{"formula": "Mg4ZnS2Te3", "sg": "R3m", "xc": "DFT-PBE", "formation energy from the elements [eV/atom]": -0.95}
{"formula": "CO₄Si", "sg": "Cmmm", "xc": "DFT-PBE", "ρ_calc [g/cm^3]": 3.488, "mean distance to the closest neighbouring atom [Å]": 1.619, "cell length a [Å]": 6.238, "b lattice parameter [Å]": 6.636, "c-axis lattice parameter [Å]": 2.394, "average distance from the C site to its 6 nearest neighbors [Å]": 1.766}
{"formula": "D022 titanium trialuminide", "xc": "DFT (LDA)", "formation energy from the elements [eV/atom]": -0.44, "observed": "formation enthalpy -145.6 kJ/mol, or -0.3773 eV/atom (300 K)"}
{"formula": "arsenic", "sg": "Pm3̄m", "xc": "SevenNet-0 (machine-learned potential)", "arithmetic mean of the Voigt and Reuss shear moduli [GPa]": 48.09, "Hill-averaged Young's modulus [GPa]": 119.6, "second-order elastic constant C11 [GPa]": 243.1, "second-order elastic constant C12 [GPa]": -5.00, "second-order elastic constant C44 [GPa]": 22.29, "Poisson's ratio (Voigt–Reuss–Hill average)": 0.243, "observed": "As (R-3m): Young's modulus 39 GPa"}
{"formula": "SSeSn", "sg": "Cc", "xc": "DFT-HSE06", "theoretical bandgap energy [eV]": 2.00, "observed": "SSeSn (alloy, P-3m1): band gap 1.59 eV (nanostructure, diffuse reflectance)"}
{"formula": "C₂Na₂Pd", "sg": "P3̄m1", "case": "under 2.5 GPa pressure", "xc": "BLYP", "average electron effective mass [m_e]": 0.24}
{"formula": "Cu₃In₅", "sg": "Pm", "xc": "DFT-PBEsol", "shortest bond length from Cu to its first coordination sphere [Å]": 2.521, "d_max from Cu to its first coordination shell [Å]": 3.330}
{"formula": "ordered SrI₀.₂₅Cl₁.₇₅", "sg": "Pm", "xc": "PET-OMat-S (machine-learned potential)", "bulk modulus B [GPa]": 24}
{"formula": "GeSc₂Se₂Te₂", "case": "isolated sheet", "xc": "DFT-r2SCAN", "theoretical E_g (direct) [eV]": 0.704}
{"formula": "C₁₂Th", "sg": "Fm3̄m", "xc": "DFT-PBEsol", "average volume per atom [A^3/atom]": 7.3}
{"formula": "Al₅As₂InN₄", "sg": "Cm", "case": "ε_[001] = +2.4%, uniaxial", "xc": "DFT-PBEsol", "d_max from In to its first coordination shell [Å]": 2.143, "mean ε_trans [%]": -1.695}
{"formula": "KYSn2O6", "sg": "Fm-3m", "xc": "MACE-MPA-0 (machine-learned potential)", "bulk modulus B [GPa]": 150}
{"formula": "AgKSc₂Se₄", "sg": "P2/m", "xc": "DFT-PBEsol", "theoretical bandgap energy [eV]": 0.91}
{"formula": "Pt₂Si₃", "sg": "P6₃/mmc", "case": "ε_[11̄00] = +1%, uniaxial", "xc": "PET-OMat-S (machine-learned potential)", "strain energy E_s [meV per atom]": 0.471, "stress along the uniaxial loading direction (positive for tension) [GPa]": 0.930}
{"formula": "Hf2PtNiSn2", "sg": "R3m", "xc": "MACE-MPA-0 (machine-learned potential)", "lowest zone-center optical phonon frequency (negative if imaginary) [cm^-1]": 82.30}
{"formula": "Heusler MnNi₂Sb", "sg": "Fm3̄m", "xc": "DFT (LDA)", "average volume per atom [A^3/atom]": 13.0, "observed": "volume 13.50 Å³/atom (diffraction)"}
{"formula": "h-boron nitride", "xc": "rev-vdW-DF2", "remark": "doubtful", "hole eff. mass (directional harmonic avg.) [m_e]": 0.945}
{"formula": "silver selenide", "sg": "Pn3̄m", "xc": "PBE0", "theoretical bandgap energy [eV]": 3.02, "observed": "Ag2Se (P212121): band gap 0.2 eV (polycrystal)"}
{"formula": "Ge₂SbScTe₅", "sg": "P3m1", "xc": "PBE0", "theoretical E_g (direct) [eV]": 1.325}
{"formula": "Li2Cr3NbO8", "sg": "R-3m", "case": "on the lattice of Li2Ti3NbO8", "xc": "revPBE", "theoretical bandgap energy [eV]": 0.56}
{"formula": "Au₆BiIn₂Pd", "sg": "P3m1", "xc": "MACE-MPA-0 (machine-learned potential)", "formation energy from the elements [eV/atom]": -0.09}
{"formula": "MoN₂V", "sg": "P6̄m2", "xc": "DFT-PBE", "density of electronic states g(E) within roughly 0.2 eV on either side of the Fermi level [states/eV per atom]": 0.393, "mean Fermi velocity ⟨v_F⟩ [10⁵ m/s]": 3.761}
{"formula": "A15 AlV₃", "xc": "AM05", "density of electronic states g(E) within roughly 0.2 eV on either side of the Fermi level [states/eV per atom]": 1.802, "spin polarization around the Fermi energy [%]": 0.88, "largest single-site spin moment (m_max) [Bohr magnetons]": 0.217}
{"formula": "hcp lithium", "sg": "P6₃/mmc", "case": "[112̄0] axis strained by +2%, remaining dimensions unchanged", "xc": "DFT-PBE", "mean distance to the closest neighbouring atom [Å]": 3.044, "shortest bond length from Li to its first coordination sphere [Å]": 3.044, "d_max from Li to its first coordination shell [Å]": 3.100}